formula & space group & case & expt. & functional & result \\
\hline
Y$_{12}$Ru$_2$Cu$_3$Ag$_2$ intermetallic & Imm2, #44 & nonmagnetic calculation & - & DFT-r2SCAN & formation energy -0.20 eV per atom \\
tetragonal LaOCl & - & - & volume 19.47 Å³/atom (293 K, diffraction) & DFT-r2SCAN & volume 19.6 Å³ per atom \\
lithium nickel germanide LiNiGe & Pnma, #62 & - & - & DFT-r2SCAN & density 5.44 g/cm³; cohesive energy 3.74 eV/atom; states at Fermi level 0.32 per eV per atom \\
manganese fluoride MnF$_4$ & I4/mmm, #139 & - & - & r2SCAN+U & density 3.78 g/cm³ \\
Rb$_2$HfOF$_4$ & Pnma, #62 & - & - & r2SCAN+rVV10 & net magnetic moment 0.00 μB per atom \\
Mn$_5$O$_4$F$_2$ & C2, #5 & - & - & r2SCAN+U & density 4.39 g/cm³; energy above competing phases 50 meV/atom \\
beryllium aluminum boride BeAlB & F-43m, #216 & - & - & DFT-r2SCAN & density 2.56 g/cm³; cohesive energy 4.61 eV/atom; states at Fermi level 0.013 per eV per atom \\
sodium chromium phosphide Na$_3$CrP$_2$ & Ibam, #72 & - & - & r2SCAN+rVV10 & volume 21.6 Å³ per atom \\
RbCrHfF7 & Cm & - & - & r2SCAN+U & largest atomic moment 3.16 μB; magnetisation 0.00 T; lead of parallel spins over the best other order -4 meV per magnetic atom \\
BiBeCl5 & P21/c & - & - & r2SCAN+rVV10 & density 3.60 g/cm³; energy above competing phases 38 meV/atom; cohesive energy 3.25 eV/atom \\
hafnium rhenium silicide Hf$_9$Re$_4$Si & P6$_3$/mmc, #194 & - & - & DFT-r2SCAN & formation energy -0.41 eV per atom \\
lithium manganese oxide LiMn$_4$O$_8$ & Cm, #8 & - & - & r2SCAN+U & formation energy -1.93 eV per atom \\